Nb (Im-3m), +1% biaxial strain in the (001) plane; PBE; average volume per atom: 18.3 Å³/atom; vs observed: unstrained Nb (Im-3m): volume = 18.07 Å³/atom (diffraction)
YLiTi2O6 (Pmn2_1); SevenNet-0 (machine-learned potential); average volume per atom: 11.1 Å³/atom
Hg2SnSe2Te (P3m1), at 1.5 GPa; WC; average volume per atom: 25.2 Å³/atom
TaW2MoS8 (P-6m2), -1% biaxial strain in the (0001) plane; GFN1-xTB (tight binding); average volume per atom: 16.8 Å³/atom